Simulation summary

When a (0001)-oriented hexagonal Ru3Os surface (P63/mmc, hexagonal) is calculated with the study of adsorption in HSE06 (starting from r²SCAN's structures), the CO adsorption energy (HSE06) is -2.131 eV.
When Mg4Au3Ge (P4/mmm) is calculated with r²SCAN, the ρ is 8.83 g/cm3, the decomposition energy ΔEd (compound minus competing phases) is 58 meV/atom, the cohesive energy (E_coh) is 3.09 eV/atom and the DOS at the Fermi level is 0.28 per eV per atom.
We ran r²SCAN on a (110)-oriented tetragonal NdPtSi surface (I41md, tetragonal) and found that its surface energy is 1.30 J/m^2.
We ran r²SCAN+U on a (001)-oriented monoclinic KYMnWO6 surface (P21, monoclinic) and found that its IP is 2.88 eV.
When Zr2WSi2 (P4/mbm) is calculated with r²SCAN, the surface energy for the energetically favored orientation and termination is 2.09 J/m^2.
When ZrVSi (P4/nmm) is measured, the volume is 16.41 Å³/atom (diffraction). When tetragonal ZrVSi (P4/nmm, tetragonal) is calculated with GGA-PBEsol, the atomic volume is 15.9 Å³ per atom.
We ran r²SCAN on a (11-21)-oriented hexagonal Zr3O surface (P6322, hexagonal) (remark: on the first side of (11−21), with the saddle 0.50 eV below the gas) and found that its dissociative adsorption barrier of gas-phase H2 (r2SCAN) is 0 eV.
When ScMnAl4 (I4/mmm) is calculated with r²SCAN, the ρ is 3.59 g/cm3, the decomposition energy ΔEd (compound minus competing phases) is 11 meV/atom, the cohesive energy (E_coh) is 4.02 eV/atom and the DOS at the Fermi level is 0.32 per eV per atom.
We ran r²SCAN on the (01-12) surface of Lu2CoRu3 (R-3m) and found that its surface energy is 2.13 J/m^2.
When V(O)^{0} in monoclinic Ru2O5 (C2/c, monoclinic) is calculated with r²SCAN with the RPA's correction, the RPA-corrected oxygen vacancy formation energy is 2.31 eV.
When trigonal Sr2ZrN2 (P-3m1, trigonal) is calculated with r²SCAN+rVV10, the atomic volume is 19.5 Å³ per atom.
When a (01-11)-oriented trigonal Pt17GeO36 surface (P-3m1, trigonal) is calculated with r²SCAN+rVV10 (remark: may be polar), the surface energy is 1.70 J/m^2.
We ran r²SCAN on rhombohedral ScHf4N5 (R-3m, rhombohedral) and found that its elongation of the equilibrium crystal shape is 1.01, its flatness of the minimum-surface-energy crystal shape is 1, its Wulff area fraction of the main facet family is 86 %, its weighted surface energy of the Wulff shape is 1.67 J/m^2, its E_f of a 5 nm nanoparticle is -1.798 eV/atom and its sphericity Ψ of the equilibrium particle shape is 0.82.
When rhombohedral Cd4TeS3 (R3m, rhombohedral) is calculated with r²SCAN, the magnetic moment is 0.00 μB/atom.
When monoclinic K2GeTe4 (P21/c, monoclinic) is calculated with r²SCAN, the B0 is 12 GPa.
When V(Cd)^{0} in orthorhombic Cd2ZnS3 (Cmc21, orthorhombic) (Cd-rich regime) is calculated with r²SCAN+rVV10, the energy of formation is 4.38 eV.